Compound; Symmetry; Case; Method; Remark; Result; experiment
tungsten diarsenide (WAs₂); I4/mmm, tetragonal; -; LDA (VWN)+SOC; doubtful; ⟨v_F⟩ 5.036 10⁵ m/s; -
HfKLaO₆Ti; F4̄3m, cubic; -; rSCAN; -; calculated minimum direct band gap 2.834 eV; -
cubic cadmium(II) selenide; F4̄3m, cubic; +1.5% biaxial strain parallel to (111), zero out-of-plane strain; PBEsol0; -; calculated minimum direct band gap 1.679 eV; unstrained CdSe (zincblende, F-43m): band gap = 1.67 eV
Ni; Fm-3m; -; LDA; -; net magnetic moment μ 0.6 μ_B/atom; saturation moment per atom = 0.616 μB
SnSe; -; sheet, -2% biaxial strain in its plane; GGA-PBEsol; -; conduction-band effective mass 0.10 m_0; -
In5BP6; Cm; -; PET-OMat-S (machine-learned potential); -; lowest ω_opt(Γ) (< 0 if imaginary) 59.88 cm^-1; -
Ga4P2AsSb; R3m; -; GFN1-xTB (tight binding); -; "c44 25.25 GPa; ν_VRH 0.313; Vickers hardness (empirical model) 4.004 GPa; longitudinal acoustic velocity (polycrystalline average) 4.610 km/s; transverse acoustic velocity v_T in polycrystalline form 2.405 km/s; Debye temperature from elastic wave velocities 276.5 K"; -
trirutile zinc tantalate; -; uniaxial ε_[110] = -2.4%, ε_⊥ = 0; GGA-PBE; -; "average nearest-neighbor distance 1.997 Å; distance from oxygen to the closest atom in its first coordination shell 1.973 Å; largest O–ligand distance in the first coordination shell 2.167 Å"; -
C15 HfZn2; Fd-3m; -; GGA-PBEsol; -; lowest ω_opt(Γ) (< 0 if imaginary) 91.86 cm^-1; -
ruthenium cobalt silicide Ru₂Co₃Si₁₀; R3̄m, rhombohedral; -; PET-OMat-S (machine-learned potential); -; lowest ω_opt(Γ) (< 0 if imaginary) 61.35 cm^-1; -
magnesium zinc oxide Mg₂ZnO₃; P3̄m1, trigonal; (0001)-plane biaxial strain: +1.2%; LDA; -; V/N 9 Å^3/atom; -
zirconium platinum selenide ZrPt₂Se₆; P3̄m1, trigonal; (0001)-plane biaxial strain: -1.2%; vdW-DF; -; calculated E_g 0.0 eV; -